{"compound": "wurtzite InN", "space_group": "P63mc", "method": "HSE06 hybrid DFT", "calculated smallest direct gap [eV]": 0.735, "experimental value": "band gap 0.69 eV"}
{"compound": "tetragonal Li2AgSbS4", "space_group": "I-42m, tetragonal", "method": "HSE06 hybrid DFT", "remark": "doubtful: it includes the strain energy of another functional's geometry", "formation energy [eV per atom]": -0.69}
{"compound": "cubic ordered SrSe0.25S0.75", "space_group": "Pm-3m, cubic", "method": "PET-OMat-S (machine-learned potential)", "mean lattice thermal conductivity at 300 K [W/(m K)]": 7.918, "mean lattice thermal conductivity at 300 K with a single isotope of each element [W/(m K)]": 7.997}
{"compound": "Hg4S3Se", "space_group": "Pmn21", "method": "Stillinger-Weber (force field)", "shear modulus (Hill average) [GPa]": 22.73, "Young's modulus (Hill average) [GPa]": 60.96, "Poisson's ratio (Hill average)": 0.341, "longitudinal speed of sound in a polycrystal [km/s]": 3.462, "transverse speed of sound in a polycrystal [km/s]": 1.702, "elastic Debye temperature [K]": 192.4}
{"compound": "triclinic MgPbSeS", "space_group": "P1, triclinic", "method": "HISS", "calculated band gap [eV]": 2.46}
{"compound": "hexagonal ZnNb2B6", "space_group": "P6/mmm, hexagonal", "method": "r2SCAN+rVV10", "volume [Å³ per atom]": 9.2}
{"compound": "orthorhombic HfMoSi", "space_group": "Ima2, orthorhombic", "method": "GGA-PBEsol", "density of states within about 0.2 eV of the Fermi level [states/eV per atom]": 0.559, "shear modulus (Hill average) [GPa]": 109.4, "Young's modulus (Hill average) [GPa]": 276.3, "Drude plasma energy (mean over directions) [eV]": 2.293, "resistivity times mean free path, ρλ (mean over directions) [10⁻¹⁶ Ω m²]": 29.32, "Poisson's ratio (Hill average)": 0.263}
{"compound": "tetragonal Ba2AuAlO4", "space_group": "P4/mmm, tetragonal", "method": "SCAN", "onset of strong absorption (10 per μm) [eV]": 3.235, "reflectance at 589 nm [%]": 16.64, "refractive index at 589 nm": 2.378, "extinction coefficient at 589 nm": 0.000, "refractive index at 193 nm": 2.114, "extinction coefficient at 193 nm": 0.655}
{"compound": "1T-NbTe2", "system": "-1.5% [1-100] uniaxial strain, lateral dimensions fixed", "method": "rev-vdW-DF2", "lowest optical phonon at the zone centre (negative if imaginary) [cm⁻¹]": 106.3}
{"compound": "tetragonal Cs2MoF5", "space_group": "P4/mmm, tetragonal", "method": "r2SCAN meta-GGA", "remark": "not the ground state", "volume [Å³ per atom]": 23.0}
{"compound": "NaO", "space_group": "C2/m", "method": "GGA-PBEsol", "static dielectric constant": 5.3}
{"compound": "orthorhombic SrPdO3", "space_group": "Cmcm, orthorhombic", "method": "GGA-PBEsol", "shear modulus (Hill average) [GPa]": 73.32, "Young's modulus (Hill average) [GPa]": 189.2, "highest zone-centre vibration of the computed cell [cm⁻¹]": 580.1, "Poisson's ratio (Hill average)": 0.291, "longitudinal speed of sound in a polycrystal [km/s]": 6.104, "transverse speed of sound in a polycrystal [km/s]": 3.316}
{"compound": "gamma′-Ni3Al", "space_group": "Pm-3m, cubic", "system": "+2% axial strain in the [001] direction", "method": "DFT-LDA", "calculated band gap [eV]": 0.00, "experimental value": "unstrained Ni3Al (Cu3Au type, Pm-3m): band gap 0 eV (a metal, no gap)"}
{"compound": "tetragonal SnSi5", "space_group": "I-4m2, tetragonal", "system": "+1.2% axial strain in the [110] direction", "method": "GGA-PBEsol", "remark": "without LO-TO splitting", "highest zone-center phonon [cm⁻¹]": 473}
{"compound": "hexagonal MgScRh", "space_group": "P-62m, hexagonal", "method": "MACE-MPA-0 (machine-learned potential)", "shear modulus (Hill average) [GPa]": 26.28, "Young's modulus (Hill average) [GPa]": 71.83, "elastic constant C11 [GPa]": 117.7, "elastic constant C12 [GPa]": 70.09, "elastic constant C13 [GPa]": 83.04, "elastic constant C33 [GPa]": 101.6}
{"compound": "tetragonal In4P2AsSb", "space_group": "I-4, tetragonal", "method": "r2SCAN meta-GGA", "volume [Å³ per atom]": 28.6}
{"compound": "stannite Cu2HgGeS4", "space_group": "I-42m, tetragonal", "system": "biaxial ε_∥ = -0.5%, (110) plane", "method": "PBE0", "calculated smallest direct gap [eV]": 1.768, "experimental value": "unstrained Cu2HgGeS4 (high-temperature orthorhombic, Pmn21): band gap 1.6 eV"}
{"compound": "trigonal In2NAs", "space_group": "P3m1, trigonal", "method": "GAM", "calculated band gap [eV]": 0.00}
{"compound": "tetragonal MgZn2S2Se", "space_group": "I-4m2, tetragonal", "method": "GGA-PBEsol", "elastic constant C13 [GPa]": 56.36, "elastic constant C33 [GPa]": 88.11, "elastic constant C44 [GPa]": 34.85, "Poisson's ratio (Hill average)": 0.330, "longitudinal speed of sound in a polycrystal [km/s]": 5.111, "transverse speed of sound in a polycrystal [km/s]": 2.573}
{"compound": "cubic CrMn2Pd", "space_group": "Fm-3m, cubic", "method": "MACE-MPA-0 (machine-learned potential)", "volume [Å³ per atom]": 13.9}
{"compound": "rhombohedral ScY2P", "space_group": "R-3m, rhombohedral", "method": "GGA-PBEsol", "elastic Debye temperature [K]": 277.2}
{"compound": "tetragonal CdCo2P2", "space_group": "I4/mmm, tetragonal", "system": "biaxial ε_∥ = +0.75%, (100) plane", "method": "WC", "density of states within about 0.2 eV of the Fermi level [states/eV per atom]": 0.629}
{"compound": "rhombohedral Na2SrSnBr6", "space_group": "R3, rhombohedral", "method": "MACE-MPA-0 (machine-learned potential)", "elastic constant C44 [GPa]": 8.92, "Poisson's ratio (Hill average)": 0.331, "longitudinal speed of sound in a polycrystal [km/s]": 2.822, "transverse speed of sound in a polycrystal [km/s]": 1.418, "elastic Debye temperature [K]": 145.6}
{"compound": "chalcopyrite CuBS2", "system": "+4.5% [001] uniaxial strain, lateral dimensions fixed", "method": "HSE06 hybrid DFT", "calculated smallest direct gap [eV]": 3.106, "experimental value": "unstrained CuBS2 (I-42d): band gap 3.61 eV (powder, UV-Vis diffuse reflectance)"}
{"compound": "hexagonal HfNbC2", "space_group": "P-6m2, hexagonal", "method": "PBEsol+DMFT", "largest lasting moment of a d shell in the paramagnet [μB]": 0.027, "largest instantaneous moment of a d shell [μB]": 1.659, "mass enhancement of the quasiparticles": 1.046}
{"compound": "rhombohedral Nb2CSb", "space_group": "R-3m, rhombohedral", "method": "GGA-PBEsol", "density of states within about 0.2 eV of the Fermi level [states/eV per atom]": 0.689, "mean Fermi velocity [10⁵ m/s]": 4.347, "shear modulus (Hill average) [GPa]": 50.91, "Young's modulus (Hill average) [GPa]": 139.5, "elastic constant C11 [GPa]": 259.4, "elastic constant C12 [GPa]": 128.9}
{"compound": "tetragonal YPdGa6", "space_group": "P4/mmm, tetragonal", "method": "GGA-PBEsol", "formation energy [eV per atom]": -0.46}
{"compound": "orthorhombic LaYOs2Ge2Si4", "space_group": "Amm2, orthorhombic", "method": "GGA-PBEsol", "elastic Debye temperature [K]": 346.2}
{"compound": "trigonal TiMoCN", "space_group": "P31m, trigonal", "system": "lattice fixed to that of HfMoCN", "method": "r2SCAN+SOC", "density of states within about 0.4 eV of the Fermi level [states/eV per atom]": 0.469}
{"compound": "Mg2Al2S3Te2", "space_group": "P-3m1", "method": "rVV10", "lowest optical phonon at the zone centre (negative if imaginary) [cm⁻¹]": 31.48}
{"compound": "orthorhombic AgCNSe", "space_group": "Pnnm, orthorhombic", "system": "lattice fixed to that of AgCNS", "method": "evGW0@r2SCAN", "calculated smallest direct gap [eV]": 3.447}
{"compound": "rhombohedral RbK2Cu3P2", "space_group": "R-3m, rhombohedral", "method": "GGA-PBEsol", "elastic Debye temperature [K]": 234.9}